{"formula": "TaO2F", "sg": "P4/mmm", "case": "-0.75% uniaxial strain along [110]", "xc": "PET-OMAD-S (machine-learned potential)", "strain energy per atom [meV per atom]": 0.522, "uniaxial normal stress (compression negative) [GPa]": -1.497}
{"formula": "ReNi4", "sg": "I4/m", "xc": "WC", "remark": "doubtful", "average DOS within approximately ±0.2 eV of the Fermi level [states/eV per atom]": 0.587}
{"formula": "Li₂NiMn₃O₈", "sg": "R3̄m, #166", "case": "(0001)-plane biaxial strain: +1%", "xc": "GGA-PBE", "remark": "not the ground state", "lattice parameter a [Å]": 5.829, "unit-cell parameter c [Å]": 14.41, "density [g/cc]": 4.294, "average distance from each atom to its closest neighbor [Å]": 1.937, "distance from manganese to the closest atom in its first coordination shell [Å]": 1.915, "d_max from Mn to its first coordination shell [Å]": 1.963}
{"formula": "Al₅BN₆", "sg": "R3, #146", "case": "biaxially strained by +1% in the (0001) plane, cell otherwise fixed", "xc": "GGA-PBEsol", "calculated energy band gap [eV]": 4.12}
{"formula": "rutile PtO₂", "xc": "r²SCAN", "ΔH_f [eV/atom]": -0.60, "experiment": "PtO2 (phase not stated): formation enthalpy = -134 kJ/mol (298 K)"}
{"formula": "ordered Ga₀.₅Al₀.₅As", "sg": "Cm, #8", "case": "biaxially strained by +2% in the (001) plane, cell otherwise fixed", "xc": "r²SCAN", "average distance from each atom to its closest neighbor [Å]": 2.478, "distance from aluminum to the closest atom in its first coordination shell [Å]": 2.475, "d_max from Al to its first coordination shell [Å]": 2.502}
{"formula": "Sr₃P₂As₄I₄", "sg": "P3m1, #156", "xc": "AM05", "average DOS within approximately ±0.4 eV of the Fermi level [states/eV per atom]": 0.559}
{"formula": "B1 AgCl", "case": "at 4 gigapascals", "xc": "r²SCAN", "cell volume per atom [Å3/atom]": 19.9, "experiment": "AgCl (Fm-3m) at ambient pressure: volume = 21.33 Å³/atom (diffraction)"}
{"formula": "InAlO3", "sg": "R3", "case": "+1.5% biaxial strain in the (0001) plane", "xc": "GGA-PBEsol", "strain energy per atom [meV per atom]": 6.247, "average in-plane normal stress (+ tensile, − compressive) [GPa]": 6.353}
{"formula": "SrScCuS₃", "sg": "Cmcm, #63", "xc": "GGA-PBE", "conduction-band effective mass [m0]": 0.78}
{"formula": "HfTe2", "case": "sheet", "xc": "HSEsol", "electron affinity (EA) [eV]": 4.76}
{"formula": "PdAg₅Sn₂", "sg": "Pmm2, #25", "xc": "DFT-LDA", "calculated energy band gap [eV]": 0.00}
{"formula": "ordered Cd₀.₅Hg₀.₅Te₀.₈₇₅Se₀.₁₂₅", "sg": "P3m1, #156", "case": "(101̄0)-plane biaxial strain: +2.4%", "xc": "GGA-PBEsol", "strain energy per atom [meV per atom]": 6.853, "average in-plane normal stress (+ tensile, − compressive) [GPa]": 1.435}
{"formula": "AlGa₂N₃", "sg": "Imm2, #44", "xc": "rVV10", "calculated lowest direct bandgap [eV]": 2.421, "experiment": "AlGa2N3 (alloy, P63mc): band gap = 4.09 eV (film, photoluminescence peak)"}
{"formula": "Cr2AgTe4", "sg": "Fd-3m", "xc": "SCAN", "magnetization M [Bohr magnetons per atom]": 0.78}
{"formula": "AgBiO2", "sg": "C2/m", "xc": "TPSS", "calculated energy band gap [eV]": 1.18}
{"formula": "Ca₄PSbO", "sg": "I4mm, #107", "case": "biaxially strained by +1.6% in the (001) plane, cell otherwise fixed", "xc": "GGA-PBEsol", "average distance from each atom to its closest neighbor [Å]": 2.583, "distance from phosphorus to the closest atom in its first coordination shell [Å]": 2.876, "d_max from P to its first coordination shell [Å]": 3.290}
{"formula": "NaLi₂H₃", "sg": "P3̄m1, #164", "case": "[112̄0] axis strained uniaxially by -1%", "xc": "MACE-MPA-0 (machine-learned potential)", "cell volume per atom [Å3/atom]": 10.0}
{"formula": "ordered CdSe₀.₂₅Te₀.₇₅", "sg": "P4/mmm, #123", "xc": "DFT-LDA", "average DOS within approximately ±0.2 eV of the Fermi level [states/eV per atom]": 0.457}
{"formula": "Li6CdIn5", "sg": "P3m1", "xc": "MACE-MPA-0 (machine-learned potential)", "remark": "without LO-TO splitting", "highest Γ-point phonon frequency [1/cm]": 294}
{"formula": "Hf₂Ag", "sg": "Cmmm, #65", "xc": "GGA-PBEsol", "average DOS within approximately ±0.4 eV of the Fermi level [states/eV per atom]": 1.209}
{"formula": "cristobalite-type BPO₄", "case": "(001)-plane biaxial strain: +1.6%", "xc": "GW (G0W0 from PBE)", "calculated lowest direct bandgap [eV]": 10.53}
{"formula": "ordered In₁.₅Al₀.₅O₃", "sg": "R3, #146", "xc": "GGA-PBE", "conduction-band effective mass [m0]": 0.21}
{"formula": "AuNi₂", "sg": "I4/mmm, #139", "xc": "GGA-PBE", "average DOS within approximately ±0.2 eV of the Fermi level [states/eV per atom]": 1.220, "Fermi velocity averaged over the Fermi surface [10⁵ m/s]": 2.597, "spin polarization near E_F [%]": -67.07, "maximum atom-resolved spin moment [Bohr magnetons]": 0.521}
{"formula": "alpha-NaAlO₂", "xc": "DFT-LDA", "remark": "without LO-TO splitting", "highest Γ-point phonon frequency [1/cm]": 677}
{"formula": "Mg6SeTe5", "sg": "P3m1", "xc": "GGA-PBEsol", "remark": "doubtful", "cell volume per atom [Å3/atom]": 32.0}
{"formula": "ordered GaP₀.₂₅Sb₀.₇₅", "sg": "Pmm2, #25", "xc": "r²SCAN", "cell volume per atom [Å3/atom]": 26.5}
{"formula": "rutile SnO₂", "case": "Imma input geometry", "xc": "r²SCAN", "arithmetic mean of the Voigt and Reuss shear moduli [GPa]": 98.23, "polycrystalline Young's modulus (Hill) [GPa]": 254.5, "C11 [GPa]": 254.1, "C12 [GPa]": 174.6, "C13 [GPa]": 151.9, "C33 [GPa]": 437.6, "experiment": "shear modulus = 98 GPa (polycrystal, ultrasonic), Young's modulus = 263 GPa (298 K), C11 = 261.7 GPa (single crystal), C12 = 177.2 GPa (single crystal), C13 = 156 GPa (single crystal, ultrasonic pulse superposition), C33 = 449 GPa (single crystal, ultrasonic pulse superposition)"}
{"formula": "ordered Ba₀.₅Sr₀.₅O", "sg": "R3̄m, #166", "case": "(0001)-plane biaxial strain: -3%", "xc": "GGA-PBE", "calculated lowest direct bandgap [eV]": 2.475}
{"formula": "PdInSn", "sg": "P3m1, #156", "xc": "PET-OMat-S (machine-learned potential)", "ΔH_f [eV/atom]": -0.29}
{"formula": "Hf₂ZrSnS₈", "sg": "P2/m, #10", "case": "(001)-plane biaxial strain: +3.6%", "xc": "PBE+D3(BJ)", "cell volume per atom [Å3/atom]": 23.1}
{"formula": "ordered GaTe₀.₅Se₀.₅", "sg": "R3m, #160", "case": "(0001)-plane biaxial strain: -1%", "xc": "PBE+D3(BJ)", "cell volume per atom [Å3/atom]": 26.9}